With MACE-MPA-0 (machine-learned potential), we obtain for the titanium tungsten oxide TiWO5 (I4mm) (at 20 GPa) a volume of 15 Å³ per atom.
With rev-vdW-DF2, we obtain for Sn4SSe2Te (Pmmm) (+2.25% shear, axes [001] and [010]) an energy relative to the unstrained cell of 0.599 meV/atom and a shear stress of 0.299 GPa.
Calculations on the gallium scandium nitride GaSc3N4 (P-43m) with DFT-LDA yield a volume of 13 Å³ per atom.
Calculations on Ti3CN2 (C2/m) with LAK (remark: doubtful: it includes the strain energy of another functional's geometry) yield a formation energy of -1.6 eV per atom.
Calculations on bcc Fe (Im-3m) with PET-OMat-S (machine-learned potential) yield a shear modulus (Hill average) of 81.30 GPa, a Young's modulus (Hill average) of 199.8 GPa, an elastic constant C11 of 203.6 GPa, an elastic constant C12 of 82.15 GPa, an elastic constant C44 of 98.84 GPa and a Poisson's ratio (Hill average) of 0.229. Experiment gives Fe (Im-3m) a shear modulus of 84 GPa (α, bcc), a Young's modulus of 207 GPa (annealed), a C11 of 237 GPa (α, single crystal), a C12 of 134.7 GPa (bcc, single crystal, 298 K), a C44 of 116.5 GPa (bcc, single crystal, 298 K) and a Poisson's ratio of 0.291 (bcc).
With DFT (PBE), we obtain for RuAl2 intermetallic (I4/mmm) (uniaxial strain ∥ [100]: -1%) a volume of 14 Å³ per atom.
Calculations on simple cubic Sn (starting from the Pm-3m structure) with DFT (PBEsol) yield a volume of 28 Å³ per atom. As measured, Sn (I41/amd) has a volume of 27.06 Å³/atom (298 K, diffraction).
Calculations on the cesium rhenium selenide CsReSe4 (I41/amd) with MACE-MPA-0+D3(BJ) (machine-learned potential) yield a volume of 35 Å³ per atom.